Computed values

O3-NaCoO2, +2.4% uniaxial strain along [1-100]
functional: DFT (LDA)
computed bandgap: 0.7 eV

vanadium molybdenum oxide V3MoO6 (R3), +2.4% uniaxial strain along [0001]
functional: AM05
computed bandgap: 0.0 eV

tin silicide SnSi5 (P2_1/m), -1% biaxial strain in the (001) plane
functional: DFT-PBEsol
computed bandgap: 0.0 eV

Ge2Au2Te5 (P-3m1)
functional: HSE03
computed bandgap: 0.0 eV

magnesium mercury tin sulfide Mg2HgSn2S5 (I4/mmm)
functional: DFT-PBEsol
computed bandgap: 0.0 eV

BN (P-6m2), at 1 GPa
functional: GW (G0W0 from PBE)
computed bandgap: 5.9 eV
observed: BN (P-6m2) at ambient pressure: optical gap = 6.04 eV (deep-UV cryogenic micro-photoluminescence of the exciton)

S (P3_221), -0.75% biaxial strain in the (0001) plane
functional: HSE06@PBE
computed bandgap: 2.9 eV
observed: unstrained S (Fddd): band gap = 2.5 eV

rock-salt RbBr, -3% uniaxial strain along [001]
functional: r2SCAN+D3(BJ)
computed bandgap: 5.0 eV
observed: unstrained RbBr (Fm-3m): optical gap = 6.6 eV (lowest absorption peak)

ordered W0.5Mo0.5Se2, 2D sheet
functional: DFT-PBE
computed bandgap: 1.6 eV

ordered Mo0.5W0.5O3 (P4mm), +1.2% biaxial strain in the (110) plane
functional: HSE06@PBE
remark: doubtful: the cells may differ in a second way, such as a distortion that only some of them made, so their differences needn't come from the stated change
computed bandgap: 1.4 eV

calcium oxide CaO2 (I4/mmm)
functional: DFT-r2SCAN
remark: doubtful
computed bandgap: 3.6 eV

Zr4O7S (Pmm2)
functional: DFT-PBEsol
computed bandgap: 1.7 eV

SeSi3O8 (C2)
functional: DFT-PBEsol
computed bandgap: 3.9 eV

ordered In0.25Ga0.75Sb (Amm2), at 1 GPa
functional: DFT-PBE
computed bandgap: 0.0 eV
observed: In0.25Ga0.75Sb (alloy, F-43m) at ambient pressure: band gap = 0.5 eV (polycrystal, 300 K, electrical and optical)

β-quartz SiO2, +1% biaxial strain in the (10-10) plane
functional: HSE06@PBE
computed bandgap: 7.5 eV
observed: unstrained SiO2 (phase not stated): band gap = 9.0 eV (indirect)

zirconium sulfide ZrS2 (P-3m1)
functional: DFT-HSE06
computed bandgap: 1.4 eV
observed: band gap = 1.68 eV (1T)

intermetallic Ca2Pb3Sn3 (P-4m2)
functional: DFT-PBEsol
computed bandgap: 0.0 eV

LiBiTeO6 (Imma)
functional: AM05
computed bandgap: 0.4 eV

nickel boride Ni3B (Pnma), at 3 GPa
functional: DFT-PBEsol
computed bandgap: 0.0 eV
observed: Ni3B (Pnma) at ambient pressure: band gap = 0 eV (a metal, no gap)

ZnSnAsSb (R3m), -1% uniaxial strain along [1-100]
functional: r2SCAN+SOC
computed bandgap: 0.0 eV

Sn2CSi2 (R3m)
functional: PW91
computed bandgap: 0.0 eV

Ge-II
functional: DFT-r2SCAN
computed bandgap: 0.0 eV

ordered Sn0.125Ge0.125Si0.75 (P-42m), at 1.5 GPa
functional: DFT-PBE
remark: doubtful: the gap is so narrow that the bands may be crossed or inverted
computed bandgap: 0.1 eV

wurtzite LiCl
functional: DFT-PBE
computed bandgap: 6.0 eV
observed: LiCl (Fm-3m): band gap = 9.4 eV

lead tin oxide PbSnO3 (Amm2)
functional: HSE06@PBE
computed bandgap: 2.1 eV
observed: PbSnO3 (Fd-3m): band gap = 2.8 eV (powder, UV-vis diffuse reflectance)

calcium zinc oxide CaZn3O4 (Amm2)
functional: PBE0@PBE
computed bandgap: 3.6 eV

ordered Ga0.5Al0.5Sb (Cm), +3% uniaxial strain along [010]
functional: HSE06@PBE
computed bandgap: 0.9 eV

Si2N2O (Cmc2_1), -3% biaxial strain in the (001) plane, other dimensions held
functional: DFT-PBE
computed bandgap: 5.6 eV

indium gallium antimonide In2GaSb3 (P-3m1)
functional: vdW-DF-C09
computed bandgap: 0.0 eV

rock-salt AgCl (Fm-3m)
functional: HSE06@PBE
computed bandgap: 2.3 eV
observed: band gap = 3.25 eV (indirect)

intermetallic HfFe6Ga6 (Immm), +3% biaxial strain in the (001) plane
functional: DFT (LDA)
computed bandgap: 0.0 eV

Al4PAs2Sb (Pm), -1.5% biaxial strain in the (010) plane
functional: HSE06@PBE
computed bandgap: 1.5 eV